Crystal, Space group, Functional, net magnetic moment μ [Bohr magnetons per atom], experimental value
PuAc2Rb3Se6, C2/m, r²SCAN+rVV10, 0.42, -
FeNiCa2O6, C2/m, r²SCAN+U, 0.40, -
copper oxyselenite, P2_1/c, r2SCAN, 0.00, "Cu2O(SeO3) (P213): saturation moment per atom = 0.1429 μB (single crystal, 2 K, SQUID magnetometry)"
Ga2Ni5Sb, I4/mmm, r2SCAN, 0.05, -
Fe2U3Si7, Cmmm, r2SCAN, 0.00, -
Y7Al, Fm-3m, r2SCAN, 0.00, -
Cr3MnTl2F12, R-3m, r²SCAN+U, 0.28, -
Cu12Ni5La2, R-3m, r2SCAN, 0.05, -
GdOsB2, Pnma, r2SCAN, 1.72, -
Cu3Ag5HP4O16, C2/c, r2SCAN, 0.03, -
Li8SbS6, R-3, r2SCAN, 0.00, -
MnAmS3, Pnma, r2SCAN, 2.00, -